{"compound": "Sr2AlTaO6", "space_group": "P4/mmm", "method": "DFT-r2SCAN", "volume [Å³/atom]": 12}
{"compound": "MnCoPtNi", "space_group": "Pmmm, orthorhombic", "system": "+3% biaxial strain in the (001) plane", "method": "DFT-PBE", "volume [Å³/atom]": 13}
{"compound": "Ag5Pb2O6", "space_group": "P-31m", "method": "DFT (LDA)", "volume [Å³/atom]": 15, "measured": "volume 15.13 Å³/atom (diffraction)"}
{"compound": "Ga2Al2AsSb3", "space_group": "R3m, rhombohedral", "method": "DFT (LDA)", "volume [Å³/atom]": 27}
{"compound": "ZrAgZnC2", "space_group": "I-4m2", "system": "at 1.5 GPa", "method": "DFT-r2SCAN", "volume [Å³/atom]": 19}
{"compound": "NbWS4", "space_group": "P-6m2, hexagonal", "system": "+0.5% biaxial strain in the (0001) plane", "method": "GFN1-xTB (tight binding)", "volume [Å³/atom]": 17}
{"compound": "zinc-blende ZnS", "space_group": "F-43m", "method": "DFT-r2SCAN", "volume [Å³/atom]": 20, "measured": "volume 19.84 Å³/atom (diffraction)"}
{"compound": "W2Fe21C6", "space_group": "Fm-3m, cubic", "method": "DFT-PBE", "volume [Å³/atom]": 10}
{"compound": "InScAl2Sb4", "space_group": "Pmm2, orthorhombic", "method": "PET-OMAD-S (machine-learned potential)", "volume [Å³/atom]": 32}
{"compound": "Co2GeSi", "space_group": "P21, monoclinic", "system": "+0.75% uniaxial strain along [100]", "method": "MACE-MPA-0+D3(BJ) (machine-learned potential)", "volume [Å³/atom]": 11}
{"compound": "pyrite-type platinum diphosphide", "system": "+3% biaxial strain in the (001) plane", "method": "DFT-r2SCAN", "volume [Å³/atom]": 16, "measured": "unstrained PtP2 (Pa-3): volume 15.40 Å³/atom (diffraction)"}
{"compound": "SrPbGe2O6", "space_group": "P4/mmm", "system": "+0.75% uniaxial strain along [001]", "method": "DFT-r2SCAN", "volume [Å³/atom]": 11}
{"compound": "BaPt5", "space_group": "P6/mmm, hexagonal", "system": "+0.5% biaxial strain in the (11-20) plane", "method": "PET-MAD-S 1.6 (machine-learned potential)", "volume [Å³/atom]": 19}
{"compound": "FeTaSe4", "space_group": "P-6m2", "system": "spins ferromagnetic", "method": "rVV10", "volume [Å³/atom]": 21}
{"compound": "SnGeSSe3", "space_group": "P3m1, trigonal", "method": "r2SCAN+D3(BJ)", "volume [Å³/atom]": 24}
{"compound": "MgFe2O4 (magnesium ferrite)", "space_group": "I41/amd, tetragonal", "system": "+1.6% biaxial strain in the (100) plane", "method": "SevenNet-0 (machine-learned potential)", "volume [Å³/atom]": 11, "measured": "unstrained MgFe2O4 (P4122): volume 9.98 Å³/atom (diffraction)"}